DFT results

r²SCAN gives Hf2PbC [P63/mmc] (-0.75% biaxial strain in the (0001) plane) (remark: without LO-TO splitting) a highest zone-center phonon of 594 cm⁻¹.

In experiments on unstrained SnS (Pnma), the volume is 24.54 Å³/atom (diffraction). rev-vdW-DF2 gives tin(II) sulfide [Cmc2₁] (-1.5% (001) biaxial strain) a volume of 24.3 Å³ per atom.

HSE predicts that MnCo₃Ga₄ [P4/mmm] (+3% [001] uniaxial strain, lateral dimensions fixed) has a density of states within about 0.2 eV of the Fermi level of 0.302 states/eV per atom, a spin polarisation near the Fermi level of -31.60 %, a largest spin moment on one atom of 4.288 μB, an energy relative to the unstrained cell of 1.214 meV/atom and a uniaxial stress, positive in tension of 1.300 GPa.

HSE12s gives IrWO4 [I41md] a magnetic moment of 0.17 μB per atom.

GGA-PBEsol predicts that SrIrZn₂ [R3m] (-3% (0001) biaxial strain) has a lowest optical phonon at the zone centre (negative if imaginary) of 55.88 cm⁻¹.

SCAN+rVV10 predicts that C₃GeSi₆ [R3m] (remark: doubtful: it includes the strain energy of another functional's geometry) has a formation energy of 0.31 eV per atom.

In experiments on SrNb2O6 (P21/c), the band gap is 4.18 eV (powder, UV-vis diffuse reflectance absorption edge). DD-PBE0+SOC gives strontium metaniobate [C2/m] a theoretical smallest direct gap of 6.067 eV.

r²SCAN gives LiTlCl₂ [Cmcm] (+3% (010) biaxial strain) (remark: without LO-TO splitting) a highest zone-center phonon of 352 cm⁻¹.

PET-OMAD-S (machine-learned potential) predicts that NbInGa [Cmcm] (remark: without LO-TO splitting) has a highest zone-center phonon of 221 cm⁻¹.

GGA-PBEsol gives Na₂ThP₂ [P-3m1] (+4.5% [0001] uniaxial strain, lateral dimensions fixed) (remark: without LO-TO splitting) a highest zone-center phonon of 255 cm⁻¹.

LDA gives Sc₂RuNi [P4/mmm] a lowest optical phonon at the zone centre (negative if imaginary) of 142.2 cm⁻¹.

r²SCAN predicts that NbCo₂Cu [Fm-3m] has a density of 9.351 g/cm³, a mean distance to the nearest neighbour of 2.510 Å, a lattice constant a of 5.798 Å and a mean distance from the Cu site to its 8 nearest neighbours of 2.510 Å.

r²SCAN gives Ba3Sr4O7 [Immm] (-2.4% uniaxial strain along [001]) a volume of 18.8 Å³ per atom.

PET-OMat-S+D3(BJ) (machine-learned potential) predicts that ordered GaP₀.₇₅Sb₀.₂₅ [Amm2] (remark: without LO-TO splitting) has a highest zone-center phonon of 355 cm⁻¹.

LDA predicts that ordered Cs₁.₅Rb₀.₅Te [P-4m2] has an elastic Debye temperature of 93.89 K.

HSE gives BaCO3 [Ama2] (on the lattice of SrCO3) (remark: doubtful: a control may not isolate what it is meant to, or may not be quite as described) a theoretical smallest direct gap of 6.181 eV.

HISS predicts that ScRhPdCd [F-43m] (with the lattice vectors of ScRhNiCd) has a density of states within about 0.2 eV of the Fermi level of 0.409 states/eV per atom and a mean Fermi velocity of 4.695 10⁵ m/s.

r²SCAN+D3(BJ)-ATM+SOC gives PtSSe [C2/m] (-1.2% (100) biaxial strain) a volume of 21.3 Å³ per atom.

rev-vdW-DF2 predicts that ordered SnSe₀.₅S₁.₅ [R-3m] has a formation energy of -0.48 eV per atom.

GGA-PBEsol predicts that BaSrGa₂Si₂ [P4mm] has a phonon-limited resistivity at 300 K of 43.8 μΩ cm.

GGA-PBEsol gives ordered Sc₀.₅Al₀.₅N [P4/mmm] (+2.4% (001) biaxial strain) a lowest optical phonon at the zone centre (negative if imaginary) of -55.67 cm⁻¹.

HSE predicts that CaCuAgSi₂ [I-4m2] has a theoretical band gap of 0.00 eV.

GGA-PBEsol gives Au2HPS4 [P1] (on the lattice of Ag2HPS4) (remark: doubtful) a static dielectric constant of 12.0.

r²SCAN+rVV10 gives La₂Fe₂AlSiC [Cm] a formation energy of -0.36 eV per atom.